Simulation summary

At the r2SCAN level, LaFeO₃ [Imma] ((001)-plane biaxial strain: +1.6%) shows a DOS within ~0.2 eV of EF of 0.136 states/eV per atom, a degree of spin polarisation around EF of -35.79 %, a highest spin magnetic moment among all atomic sites of 4.056 Bohr magnetons, a strain energy of 5.137 meV/atom and a direction-averaged in-plane stress σip (positive for tension) of 4.242 GPa. Measurements on unstrained LaFeO3 (orthorhombic perovskite, Pnma) find an ordered moment of 4.6 μB (for Fe).